Simulation summary

orthorhombic NaScCl4 [Pbcn, orthorhombic], Se substituting for Cl (Se_Cl) (next to 1 Sc), 1 in every 16 substituted by LDA => calculated largest eigenvalue gap in the neighborhood of the Fermi level 2.087 eV, calculated E_LUMO − E_HOMO 0.282 eV
vacancy-ordered double perovskite Cs2SnCl6 [Fm-3m], Al substituting for Sn, 1 in 4 by HSE06 => calculated largest eigenvalue gap in the neighborhood of the Fermi level 3.327 eV, calculated E_LUMO − E_HOMO 0.475 eV, total spin magnetic moment of the cell 1 μB, highest spin moment of any atom 0.129 μB; vs observed: undoped Cs2SnCl6 (vacancy-ordered double perovskite, Fm-3m): band gap 3.9 eV
tetragonal GeSi2N4 [I-42d, tetragonal], C substituting for N (C_N), 1 in every 16 substituted by mBJ (remark: doubtful) => calculated largest eigenvalue gap in the neighborhood of the Fermi level 2.599 eV
MgO [Fm-3m] by HSE06 => calculated largest eigenvalue gap in the neighborhood of the Fermi level 6.481 eV, calculated E_LUMO − E_HOMO 6.481 eV; vs observed: band gap 7.5 eV (rocksalt, approximate value)
trigonal Ge3Si3N8 [P31c, trigonal] by r2SCAN => calculated largest eigenvalue gap in the neighborhood of the Fermi level 3.916 eV, calculated E_LUMO − E_HOMO 3.916 eV
YSc2Al3N6 [Cm], neutral Al vacancy (6-fold site), 24-atom cell by PBE => calculated largest eigenvalue gap in the neighborhood of the Fermi level 0.880 eV, calculated E_LUMO − E_HOMO 0.227 eV
tetragonal SnSi4Ge5 [I-4m2, tetragonal], neutral Sn-on-Si antisite (Sn_Si) (site 1 of 2), calculated in a cell of 30 atoms by HSE06@PBE => calculated largest eigenvalue gap in the neighborhood of the Fermi level 0.648 eV, calculated E_LUMO − E_HOMO 0.648 eV
rhombohedral Zn2SSe [R3m, rhombohedral], neutral interstitial H atom (H_i), calculated in a cell of 28 atoms by PBE => calculated largest eigenvalue gap in the neighborhood of the Fermi level 1.057 eV, calculated E_LUMO − E_HOMO 0.000 eV
tetragonal Pb2AlNbO6 [P4/mmm, tetragonal], neutral Pb-on-Al antisite (Pb_Al), calculated in a cell of 40 atoms by PBE => calculated largest eigenvalue gap in the neighborhood of the Fermi level 1.406 eV, calculated E_LUMO − E_HOMO 0.000 eV
monoclinic ZnAl4HfN6 [Cm, monoclinic], O substituting for N (O_N) (site 3 of 4), 5.56% O doping by PBEsol => calculated largest eigenvalue gap in the neighborhood of the Fermi level 2.981 eV, calculated E_LUMO − E_HOMO 0.000 eV
monoclinic GeSi3 [C2/m, monoclinic], P substituting for Ge (P_Ge), 25% P doping by LDA => calculated largest eigenvalue gap in the neighborhood of the Fermi level 0.229 eV, calculated E_LUMO − E_HOMO 0.000 eV
trigonal MgZnO2 [P3m1, trigonal] by PBE+D3(BJ) => calculated largest eigenvalue gap in the neighborhood of the Fermi level 1.579 eV, calculated E_LUMO − E_HOMO 1.579 eV; vs observed: MgZnO2 (alloy, P63mc): band gap 4.5 eV (film)